First-principles data

## SrCaNiZn in R3m, neutral Zn-on-Ni antisite, 28-atom cell
r2SCAN meta-GGA results
average outward relaxation of the first-neighbor shell around the defect: 0.080 angstrom
displacement d_max of the most displaced host atom: 0.093 angstrom

## gadolinium sesquitelluride in No. 62, (100) surface, 11.9 Å film
r2SCAN meta-GGA results
magnetic moment: 2.80 μB/atom

## Cu4TlIn3Te8 in No. 5
DFT (PBEsol) results
mean bond length at the In site for 4-fold coordination: 2.821 angstrom
mean bond length at the Tl site for 4-fold coordination: 2.882 angstrom

## AgCuNiSn in No. 40
TASK results
calculated E_gap: 0.00 eV

## HfMoZr4N6 in Pm
rMS-RPBEl results
remark: doubtful: the average over energy may be far from the value at the Fermi level itself, and can even change the other way
N(E) within ~0.4 eV of EF: 0.321 states/eV per atom

## LuBi2O4At in No. 123, substitutional Sn impurity at the Bi site, 1 in 8
r2SCAN+rVV10 results
remark: doubtful: it includes the strain energy of another functional's geometry
substitutional energy: 0.47 eV

## Ta7VC8 in No. 2, neutral vacant C site (site 1 of 4), 32-atom cell
DFT (PBEsol) results
N(E) within ~0.4 eV of EF: 0.366 states/eV per atom

## Y3CuSiS7 in No. 173, substitutional Se impurity at the S site (site 1 of 3), 1 in 28
PET-OMat-S (machine-learned potential) results
substitutional energy: 0.46 eV

## L10 NiPt
DFT (PBEsol) results
N(E) within ~0.4 eV of EF: 1.522 states/eV per atom
spin polarisation in the vicinity of the Fermi level: -31.64 %
largest atomic spin magnetic moment: 0.675 Bohr magnetons
experiment: Ni0.5Pt0.5 (alloy, Fm-3m): ordered moment = 0.28 μB (for Ni, magnetic diffuse neutron scattering)

## Ga3P2As in No. 9, (010) surface, 17.5 Å film
HSE06 hybrid DFT results
valence band maximum below the vacuum level: 5.60 eV

## ZrTi3Ta2Ge4 in No. 38
r2SCAN meta-GGA results
mean bond length at the Zr site for 6-fold coordination: 2.754 angstrom

## Sc3In2Al3N8 in No. 156, neutral vacant In site (site 1 of 2), 48-atom cell
HSE06 hybrid DFT results
calculated max. energy gap near EF: 1.097 eV
calculated occupied-unoccupied gap: 0.607 eV
net spin magnetisation per cell: 3 Bohr magnetons
largest atomic spin magnetic moment: 0.601 Bohr magnetons

## SnPtSe4 in No. 164, neutral vacant Pt site, 48-atom cell
HSE06+D3(BJ) results
calculated max. energy gap near EF: 0.273 eV
calculated occupied-unoccupied gap: 0.273 eV

## In3Ga3STe5, neutral vacant Ga site (next to 1 In and 3 Te) in a sheet, 60-atom cell
r2SCAN meta-GGA results
calculated max. energy gap near EF: 0.790 eV
calculated occupied-unoccupied gap: 0.180 eV

## Y3PdZn2 in No. 123
optB88-vdW results
remark: doubtful: it includes the strain energy of another functional's geometry
formation enthalpy: -0.61 eV per atom

## Ag2Al2SSe3 in No. 5
HSE06 hybrid DFT results
calculated E_gap: 2.51 eV

## MgV2P2O10 in No. 12, neutral P self-interstitial, 30-atom cell
DFT (PBEsol) results
remark: doubtful
largest atomic spin magnetic moment: 1.847 Bohr magnetons

## BiSO3F in No. 11, (110) surface, 7.6 Å film
HSE06 hybrid DFT results
remark: doubtful: it includes the strain energy of another functional's geometry
specific surface energy: 0.27 J/m2

## Sr3SiO5 in P4/ncc, Rb substituting for Sr (6-fold site), 1 in 12
r2SCAN+D4 results
remark: doubtful: the moment doesn't fit the electron count, so bands are partly filled on this k-mesh
net spin magnetisation per cell: 0.586 Bohr magnetons
largest atomic spin magnetic moment: 0.370 Bohr magnetons

## PbGe3Se4 in No. 6
rVV10 results
arithmetic mean of the Voigt and Reuss shear moduli: 15.72 GPa
Young's modulus E in the Hill approximation: 39.98 GPa
formation energy referenced to the R-3m phases of GeSe and PbSe: 20.46 meV per atom
Poisson's ratio (Hill): 0.272

## Hf8Sn in No. 139, (101) surface, 7.8 Å film
r2SCAN+SOC results
remark: doubtful: it includes the strain energy of another functional's geometry
specific surface energy: 2.10 J/m2

## HfRh6Sb in P4/mmm, neutral C interstitial, 32-atom cell, from the pure elements
r2SCAN meta-GGA results
formation energy: -0.08 eV

## MgHg3SeTe3 in No. 160, (11-20) surface, 4.5 Å film
HISS results
calculated smallest direct gap: 2.480 eV

## Au3In3Sb in R-3, (11-20) surface, 8.3 Å film
HSE06 hybrid DFT results
remark: doubtful: it includes the strain energy of another functional's geometry
specific surface energy: 0.26 J/m2